{"formula": "Hf2(CN2)N2", "sg": "P-3m1", "xc": "r2SCAN meta-GGA", "remark": "no self-trapped carrier was found", "energy gain upon hole self-trapping [eV]": 0.00}
{"formula": "Ba₄In₂Te₂S₅", "sg": "P4/mbm", "case": "(1 0 0)-oriented surface", "xc": "r2SCAN meta-GGA", "valence band maximum below the vacuum level [eV]": 5.1}
{"formula": "Ni₃SiB", "sg": "C2/m", "case": "(2 0 1̄)-oriented surface, nonmagnetic calculation", "xc": "r2SCAN meta-GGA", "surface energy per unit area [J m-2]": 1.9}
{"formula": "ZrNb₂Al₄", "sg": "I4/mmm", "case": "(1 0 1)-oriented surface", "xc": "r2SCAN meta-GGA", "work function φ [eV]": 4.5}
{"formula": "Ca₃Ga₂S₆", "sg": "R3̄m", "xc": "r2SCAN+rVV10", "crystallographic density Dx [g/cc]": 3.02, "decomposition energy ΔEd (compound minus competing phases) [meV per atom]": 83, "atomisation energy per atom [eV/atom]": 4.50}
{"formula": "Cu₃AsTe₄", "sg": "I4̄2m", "case": "Clᵢ center", "xc": "r2SCAN+rVV10", "excess volume of the cell with one added Cl atom over the pristine cell [Å3]": 19.3, "total magnetic moment of the cell with one extra Cl atom relative to the pristine cell [μ_B]": 0.00}
{"formula": "SrBiO₂Cl", "sg": "Cmcm", "xc": "HSE06 hybrid DFT", "calculated smallest direct gap [eV]": 4.60, "expt.": "band gap 3.5 eV (powder)"}
{"formula": "MgSb2O6", "sg": "P42/mnm", "xc": "r2SCAN+rVV10", "total magnetic moment per atom [Bohr magnetons per atom]": 0.0}
{"formula": "ordered Hg₀.₇₅Zn₀.₂₅Se", "sg": "I4̄2m", "xc": "r2SCAN+rVV10", "formation energy per atom [eV/atom]": -0.4}
{"formula": "ZrPt₂Cu", "sg": "P4/mmm", "xc": "r2SCAN meta-GGA", "formation energy per atom [eV/atom]": -0.7}
{"formula": "ScZr₂Bi", "sg": "Cmcm", "xc": "r2SCAN+rVV10", "equilibrium crystal shape (ECS) elongation": 1, "Wulff shape flatness": 1.505, "percentage area of the main crystallographic form in the equilibrium habit [%]": 38, "average surface energy γ_avg of the Wulff particle [J m-2]": 1.30, "5 nm particle formation energy [eV/atom]": -0.207, "equilibrium crystal shape (ECS) sphericity Ψ": 0.90}
{"formula": "SrNb₄O₆", "sg": "P4/mmm", "xc": "r2SCAN meta-GGA", "formation energy per atom [eV/atom]": -2.6}